{"formula": "LaIn3S6", "sg": "P21/m", "xc": "HSE06 hybrid DFT", "calculated band gap [eV]": 2.00}
{"formula": "BaSrBiSbO6", "sg": "R3", "xc": "GW (G0W0@r2SCAN)", "calculated band gap [eV]": 3.60}
{"formula": "FeSeO4", "sg": "Cmcm", "xc": "HSE06 hybrid DFT", "calculated band gap [eV]": 2.79}
{"formula": "NaAl3Si3O11", "sg": "P21/c", "xc": "HSE06 hybrid DFT", "calculated band gap [eV]": 5.24}
{"formula": "calcium lanthanum sulfide", "sg": "I-42d", "experimental value": "CaLa2S4 (Th3P4 type, I-43d): band gap 2.7 eV (powder)", "xc": "HSE06 hybrid DFT", "calculated band gap [eV]": 3.03}
{"formula": "ScAsO3", "sg": "Pnma", "xc": "HSE06 hybrid DFT", "calculated band gap [eV]": 3.21}
{"formula": "NdSb3Te6", "sg": "R3m", "xc": "HSE06 hybrid DFT", "remark": "4f levels left out", "calculated band gap [eV]": 0.67}
{"formula": "olivine-type CaYGaO4", "xc": "HSE06 hybrid DFT", "calculated band gap [eV]": 5.37}
{"formula": "gallium(III) oxide", "sg": "Cc", "experimental value": "Ga2O3 (C2/m): band gap 4.7 eV (approximate value)", "xc": "GW (G0W0@r2SCAN)", "calculated band gap [eV]": 4.90}
{"formula": "Sr2YTaO6", "sg": "P21/c", "experimental value": "optical gap 4.7 eV (at room temperature, from the onset of optical absorption)", "xc": "r2SCAN meta-GGA", "calculated band gap [eV]": 4.43}
{"formula": "C4H6O2S2", "sg": "P-1", "xc": "HSE06 hybrid DFT", "calculated band gap [eV]": 3.68}
{"formula": "brucite-type iron(II) hydroxide", "xc": "HSE06+D3", "calculated band gap [eV]": 3.00}
{"formula": "Cu2SiS3", "sg": "Cmc21", "experimental value": "Cu2SiS3 (phase not stated): band gap 2.56 eV", "xc": "HSE06 hybrid DFT", "calculated band gap [eV]": 2.39}
{"formula": "PbMn2F6", "sg": "P-31m", "xc": "HSE06 hybrid DFT", "calculated band gap [eV]": 4.61}
{"formula": "Np2O2S", "sg": "P-3m1", "xc": "r2SCAN meta-GGA", "calculated band gap [eV]": 0.94}
{"formula": "CaTi2SnO6", "sg": "Amm2", "xc": "r2SCAN meta-GGA", "calculated band gap [eV]": 1.95}
{"formula": "olivine-type LiScSiO4", "xc": "HSE06 hybrid DFT", "calculated band gap [eV]": 6.65}
{"formula": "cotunnite-type SrH2", "sg": "Pnma", "xc": "HSE06 hybrid DFT", "calculated band gap [eV]": 4.15}
{"formula": "RbSbTe2", "sg": "R-3m", "xc": "r2SCAN+rVV10", "calculated band gap [eV]": 0.95}
{"formula": "La3Ga3Al2SnO14", "sg": "P321", "xc": "HSE06 hybrid DFT", "calculated band gap [eV]": 5.54}
{"formula": "ordered BeSiAs0.5P1.5", "sg": "C2", "xc": "HSE06 hybrid DFT", "calculated band gap [eV]": 1.68}
{"formula": "Li5InCl8", "sg": "Cmmm", "xc": "HSE06 hybrid DFT", "calculated band gap [eV]": 5.26}
{"formula": "GeSeS", "sg": "P21/c", "xc": "HSE06+D3", "calculated band gap [eV]": 2.50}
{"formula": "Li24Mn7Cr5O36", "sg": "P1", "xc": "r2SCAN+U", "calculated band gap [eV]": 0.76}